Task: estimate the PBEsol result for Ag$_5$Co$_4$Sn$_3$ [P3m1].
Answer: formation energy 0.2 eV atom⁻¹

Q: What does LDA give for Al$_2$La$_3$O$_9$Ru [Cmmm]?
A: The magnetic moment per atom is 0.0 μ_B/atom.

Task: estimate the PBE result for CuAu-ordered GaAlN2 [P-4m2] (-3% uniaxial strain along [001]).
Answer: lattice parameter a 3.202 Å, unit-cell parameter c 4.329 Å, density ρ 4.667 g/cc, average distance from each atom to its closest neighbor 1.917 Å, minimum first-shell distance around Ga 1.963 Å and maximum distance from Ga to its first-shell neighbors 1.963 Å

Q: What does PBE+D3(BJ) give for La$_5$Pb$_3$ [P6$_3$/mcm]?
A: The formation energy is -0.6 eV atom⁻¹.
In experiments on La5Pb3 (P63/mcm), the formation enthalpy is -577 kJ/mol (300 K, direct isoperibol calorimetry).

Q: What does PBEsol give for M'-type yttrium tantalate (-1.2% (001) biaxial strain)?
A: The hole effective mass m$_h$* harmonically averaged over directions is 1.808 m_0, the strain energy is 3.426 meV atom⁻¹ and the average in-plane stress (σ$_{xx}$ + σ$_{yy}$)/2 (tensile > 0) is -3.551 GPa.

Task: estimate the PBE result for cubic GaMn$_3$ [Fm$\bar{3}$m] (remark: not the ground state).
Answer: magnetic moment per atom 0.8 μ_B/atom
Experiment gives GaMn3 (cubic D0_3, Fm-3m) a saturation moment per atom of 0.133 μB (film, 300 K, on V-buffered MgO, possible atomic disorder).

Q: What does r²SCAN give for AgCoGaSb [Pmn2$_1$]?
A: The density of states within about 0.2 eV of the Fermi energy is 0.548 states/eV per atom.

Q: What does PBEsol give for CdMg$_2$O$_3$ [Immm] (-3% (001) biaxial strain)?
A: The calculated lowest direct band-gap energy E$_{dir}$ is 2.535 eV.

Q: What does PBE give for N$_8$Si$_5$Zr [I$\bar{4}$] (remark: doubtful: it includes the strain energy of another functional's geometry)?
A: The formation energy is -1.0 eV atom⁻¹.

Q: What does SevenNet-l3i5 (machine-learned potential) give for Al$_2$CoCu [P4/mmm] (at p = 2 GPa) (remark: doubtful: it relaxed to a cell whose proportions differ from the given one's by over 8%; without LO-TO splitting)?
A: The maximum zone-center phonon frequency (no LO-TO splitting) is 329 cm^-1.

Q: What does PBEsol give for stannite Cu2HgSnSe4 [I-42m]?
A: The density ρ is 6.557 g/cc, the average distance from each atom to its closest neighbor is 2.449 Å, the lattice parameter a is 5.816 Å, the unit-cell parameter c is 11.41 Å and the mean bond length between the Hg site and its 4 nearest neighbours is 2.662 Å.
Experimentally, it has a density of 6.531 g/cm³ (stannite, 300 K, X-ray) and a = 5.825 Å (tetragonal).

Task: estimate the HSE06@PBE result for a 2D form of ordered W$_{0.5}$Mo$_{0.5}$S$_2$ (biaxial in-plane strain ε = -2%).
Answer: calculated lowest direct band-gap energy E$_{dir}$ 2.367 eV

Q: What does SCAN give for Ga$_2$Sn$_2$Te$_5$ [P$\bar{3}$m1] (remark: doubtful: it includes the strain energy of another functional's geometry)?
A: The formation energy is -0.1 eV atom⁻¹.

Q: What does PBEsol give for AgLaO$_7$Ta$_2$ [I$\bar{4}$m2] (-2% axial strain in the [110] direction)?
A: The calculated E$_{gap}$ is 1.3 eV.

Task: estimate the WC result for Pb2ZrSnO6 [P4/mmm].
Answer: calculated lowest direct band-gap energy E$_{dir}$ 2.351 eV

Q: What does PBEsol give for silicon dioxide (SiO$_2$) [Ama2] (+1% (100) biaxial strain)?
A: The hole effective mass m$_h$* harmonically averaged over directions is 3.896 m_0, the strain energy is 0.348 meV atom⁻¹ and the average in-plane stress (σ$_{xx}$ + σ$_{yy}$)/2 (tensile > 0) is 0.651 GPa.

Task: estimate the PBE0@PBE result for BeO$_2$Zn [P3m1] (-1% axial strain in the [1$\bar{1}$00] direction).
Answer: calculated lowest direct band-gap energy E$_{dir}$ 4.671 eV

Task: estimate the LDA result for CuInGeS4 [I-4].
Answer: hole effective mass m$_h$* harmonically averaged over directions 0.400 m_0

Q: What does PBE+D3(BJ) give for ordered AlSe$_{0.5}$S$_{0.5}$ [P$\bar{6}$m2] (in the Ga$_2$SeS lattice)?
A: The incompressibility is 35 GPa.

Q: What does r²SCAN give for a 2D form of O$_2$PbSn (uniaxially strained by +1.5% along a shortest lattice vector, transverse dimensions unchanged) (remark: doubtful)?
A: The VBM depth below vacuum is 6.0 eV.

Task: estimate the PBEsol result for a 2D form of ordered MoS$_{1.5}$Se$_{0.5}$ (biaxial in-plane strain ε = +0.5%).
Answer: calculated lowest direct band-gap energy E$_{dir}$ 1.681 eV

Task: estimate the PBEsol+D3 result for Al$_2$As$_2$GaP [P3m1] (+1.5% axial strain in the [0001] direction).
Answer: hole effective mass m$_h$* harmonically averaged over directions 0.191 m_0, strain energy 2.047 meV atom⁻¹ and uniaxial tensile stress (negative in compression) 2.025 GPa

Task: estimate the r²SCAN result for antiperovskite Ca$_3$OSn [Pm$\bar{3}$m] ([001], [110] shear strain component = +6.75%) (remark: doubtful: the gap is so narrow that the bands may be crossed or inverted).
Answer: calculated lowest direct band-gap energy E$_{dir}$ 0.091 eV

Q: What does rev-vdW-DF2 give for h-boron nitride (ε = -2.4% along [11$\bar{2}$0], all other strain components zero)?
A: The strain energy is 14.98 meV atom⁻¹ and the uniaxial tensile stress (negative in compression) is -22.58 GPa.

Q: What does PBEsol give for ordered InAs$_{0.6}$Sb$_{0.4}$ [I$\bar{4}$m2] (-1.6% (001) biaxial strain)?
A: The lattice parameter a is 4.370 Å, the unit-cell parameter c is 31.72 Å, the density ρ is 5.716 g/cc, the average distance from each atom to its closest neighbor is 2.688 Å, the minimum first-shell distance around Sb is 2.777 Å and the maximum distance from Sb to its first-shell neighbors is 2.780 Å.

Q: What does PBEsol give for AuCu3-type In$_3$Y [Pm$\bar{3}$m]?
A: The Poisson's ratio ν$_H$ in the Hill approximation is 0.291, the longitudinal sound velocity v$_l$ (polycrystalline) is 3.699 km s⁻¹, the transverse sound velocity v$_t$ of the polycrystalline aggregate is 2.007 km s⁻¹ and the Debye temperature from elastic wave velocities is 231.8 K.

Q: What does r²SCAN give for a 2D form of ordered W$_{0.5}$Mo$_{0.5}$Se$_2$ (biaxial in-plane strain ε = -0.8%)?
A: The calculated lowest direct band-gap energy E$_{dir}$ is 1.624 eV.

Task: estimate the PBEsol result for In$_2$P$_3$Tl [P3m1] (+4.5% axial strain in the [1$\bar{1}$00] direction).
Answer: volume 26 Å^3/atom

Q: What does PBE give for HfZrS4 [P2/m] (-1% biaxial strain in the (100) plane)?
A: The hole effective mass m$_h$* harmonically averaged over directions is 0.617 m_0.

Q: What does PBE give for ordered In$_{0.5}$Al$_{0.5}$Sb [R3m] (+1.5% (0001) biaxial strain)?
A: The hole effective mass m$_h$* harmonically averaged over directions is 0.068 m_0.

Q: What does GFN1-xTB (tight binding) give for ordered Ge$_{0.5}$Si$_{0.5}$C [Pmm2] (remark: doubtful: it relaxed to a cell whose proportions differ from the given one's by over 8%)?
A: The calculated E$_{gap}$ is 2.1 eV.

Q: What does MACE-MPA-0 (machine-learned potential) give for L12 FePt$_3$ (remark: not the ground state)?
A: The G$_H$ is 99.54 GPa, the polycrystalline Young's modulus (Hill) is 263.4 GPa, the elastic stiffness constant C$_{11}$ is 346.9 GPa, the elastic stiffness constant C$_{12}$ is 198.1 GPa, the elastic stiffness constant C$_{44}$ is 121.0 GPa and the Poisson's ratio ν$_H$ in the Hill approximation is 0.323.